- Nb2SnPtS8, two-dimensional crystal: GGA-PBE vacuum work function 5.55 eV
- PtNiSi2 (Pmn21), (010) surface, 5.4 Å film: r²SCAN vacuum work function 5.09 eV
- MnPdTe2(11-20) surface (P-3m1, no. 164), slab thickness = 8.3 Å: PW91 vacuum work function 4.64 eV
- titanium(10-10) surface (P6/mmm, no. 191), slab thickness = 16.7 Å: RPBE vacuum work function 3.51 eV; vs experiment: Ti (hcp, P63/mmc): work function 4.33 eV
- dicobalt boride, slab cut parallel to the (101) plane, thickness of about 8 Å, with substitution of the outermost B by P: optB88-vdW vacuum work function 4.87 eV
- SrHg (Pm-3m), (110) surface, 5.7 Å film: RPBE vacuum work function 0.91 eV
- diyttrium carbide electride(11-20) surface (R-3m, no. 166), slab thickness = 9.0 Å: r²SCAN vacuum work function 2.78 eV; vs experiment: Y2C (R-3m): work function 2.9 eV (polycrystal, photoelectron spectroscopy)
- Hf2TaC3(001) surface (I4/mmm, no. 139), slab thickness = 20.4 Å: GGA-PBEsol vacuum work function 3.53 eV